DFT results

Formula; Space group; Method; Calculated smallest direct gap [eV]; experiment
MgZn4O5; P63mc; HSE06@PBE; 2.888; Mg0.2Zn0.8O (wurtzite, P63mc): band gap = 3.58 eV (film, 300 K, UV-Vis transmittance and reflectance)